Calculated properties

Crystal; Space group; System; measured; Theory; Remark; Theoretical direct band gap [eV]
silicon tetrachloride; #217; at 1.5 GPa; -; r2SCAN+D3(BJ); -; 6.355
CuGaSnSe4; Imma; on the lattice of CuAlSnSe4; -; r²SCAN; -; 0.527
Pb₃SSe₂; #164; (0001) biaxial strain, ε = +1.5%; -; WC; -; 0.320
famatinite-type In₀.₇₅Ga₀.₂₅As; #121; uniaxial [001] strain of -3%; unstrained In0.75Ga0.25As (alloy, F-43m): band gap 0.57 eV (13 K, photoluminescence); mBJ; -; 0.656
C₉H₆FeO₈; #2; at 1 GPa; -; r2SCAN0; -; 4.720
C₂H₂Cl₄; #14; at 1.5 GPa; -; HSE06+D3(BJ); -; 6.602
C20H12F2N4O4; C2/c; +0.5% biaxial strain in the (100) plane; -; RS-DDH; -; 3.688
C₁₀H₈Br₂Cl₂Bi₂Pt; #2; -; -; rev-vdW-DF2; doubtful: the gap is so narrow that the bands may be crossed or inverted; 0.401